SnInAg (space group P3m1); WC; computed band gap 0.0 eV
skutterudite Os4LaSb12, under 2 GPa pressure; r2SCAN; computed band gap 0.0 eV; vs lab value: Os4LaSb12 (Im-3) at ambient pressure: band gap 0 eV (a metal, no gap)
GeSi5N8 (space group Pm), -1% [010] uniaxial strain; PBEsol; computed band gap 4.1 eV
double perovskite WZnSr2O6 (space group P21/c); HSE06; computed band gap 4.6 eV
Ni6CoFe (space group P4/mmm); PBEsol; computed band gap 0.0 eV
GaInAsSb (space group P2221); PBE+D3; computed band gap 0.0 eV
gamma-Si3N4 (space group Fd-3m), under 4 GPa pressure; GFN1-xTB (tight binding); computed band gap 4.6 eV; vs lab value: Si3N4 (Fd-3m) at ambient pressure: band gap 5.05 eV
ZnSO4 (space group F-43m), under 6 GPa pressure; HSE06@PBE; computed band gap 6.8 eV
MgAg3 (space group Pm-3m), on the lattice of MgPd3; PBEsol+SOC; computed band gap 0.0 eV
cubic TiBaO3, [001]–[110] shear strain: +3.38%; GLLB-SC; computed band gap 3.5 eV; vs lab value: unstrained TiBaO3 (Pm-3m): band gap 3.41 eV (thermal gap from high-temperature equilibrium conductivity (above 600 C), conductivity minimum vs PO2)
PbAg2O2 (space group C2/c); HSE06@PBE; computed band gap 2.4 eV
AlInO3 (space group P63/mmc); HSEsol; computed band gap 3.9 eV
L10 FeNi (space group P4/mmm), +2% biaxial strain in the (001) plane; RPBE; computed band gap 0.0 eV
Zn2Mg2S3Se (space group P3m1); HSE06@PBE; computed band gap 3.0 eV
Ge5SiN8 (space group Pm); PBEsol; computed band gap 2.5 eV
GaGe2SbTe5 (space group P3m1), (0001) biaxial strain, ε = +0.75%; PBE; computed band gap 0.0 eV
BiCa2H (space group P-6m2), under 6 GPa pressure; LDA; computed band gap 1.3 eV
Cd6SSe5 (space group P3m1); LDA (VWN); computed band gap 0.4 eV
InScN2 (space group R-3m), (11-20) biaxial strain, ε = +3%; r2SCAN; computed band gap 1.9 eV
SnSiGe2 (space group R3m), -2.4% [0001] uniaxial strain; PBEsol; computed band gap 0.0 eV
Mg4SiGe (space group P4/mmm), -1.5% [100] uniaxial strain; r2SCAN+D3(BJ); computed band gap 0.2 eV
Sn4SSe2Te (space group Pmm2), +2% biaxial strain in the (001) plane; optB88-vdW; computed band gap 0.0 eV
TiGeO4 (space group Pmmm), +2% [100] uniaxial strain; WC; computed band gap 1.1 eV
PbGe5C2 (space group P3m1), under 1.5 GPa pressure; rev-vdW-DF2; computed band gap 0.0 eV